Simulation summary

According to PBEsol, Al2WMo (space group Fm-3m) has a DOS near EF (about ±0.2 eV) of 1.209 states/eV per atom and an avg. Fermi velocity vF of 4.472 10⁵ m/s. At the PET-OMat-S (machine-learned potential) level, ordered PbS₀.₇₅Se₀.₂₅ (space group Pmmm) shows a heat of formation of -0.6 eV/atom. According to HISS, In3Ga2N4As (space group R3m) has an average volume per atom of 16 Å³ per atom. According to PBEsol, Cd3MgSeTe3 (space group R3m) has a lowest zone-center optical phonon frequency (negative if imaginary) of 24.20 cm^-1. According to HSE06+D3, SiSe₂ (space group Ibam) (P = 4 GPa) has a calculated Eg of 2.2 eV. In the lab, SiSe2 (phase not stated) at ambient pressure shows a band gap of 2.4 eV. According to HSE06, NaBVO₄ (space group I-4) has a heat of formation of -2.4 eV/atom. According to r2SCAN, Sc3Hf2ZrP6 (space group C2/m) has a DOS near EF (about ±0.4 eV) of 0.339 states/eV per atom, a max. Γ phonon freq. (computed cell) of 362.7 cm^-1 and an alloy formation enthalpy from the R-3m parent compounds ScHfP₂ and ScZrP₂ of -0.261 meV atom⁻¹. At the rVV10 level, ScFBrI (space group R3m) shows a Voigt–Reuss–Hill shear modulus of 13.31 GPa, an aggregate Young's modulus Y (VRH) of 35.46 GPa, a second-order elastic constant C11 of 88.17 GPa, a second-order elastic constant C12 of 50.66 GPa and a second-order elastic constant C13 of 11.93 GPa. According to r2SCAN, Ti₂NbAl₂ (space group Amm2) has a crystal density of 4.866 g/cm^3, an avg. NN distance rNN of 2.677 Å, a lattice constant a of 2.759 Å, a cell parameter along the b axis of 4.459 Å, a c-axis lattice parameter of 13.46 Å and an average nearest-neighbor distance at the 11-coordinate Nb site of 2.815 Å. According to r²SCAN+rVV10, MgC₂ (space group P4₂/mnm) has a lattice constant a of 3.930 Å, a c-axis lattice parameter of 4.911 Å, a crystal density of 2.116 g/cm^3 and an avg. NN distance rNN of 1.549 Å. Experiment gives it a = 3.934, c = 5.021 Å (powder, diffraction) and a density of 2.1 g/cm³ (tetragonal). According to PBEsol, RbLiZnO₂ (space group I-4m2) has an average volume per atom of 14 Å³ per atom. At the SCAN+rVV10 level, Hg₅SSeTe₃ (space group R3m) shows a heat of formation of -0.1 eV/atom.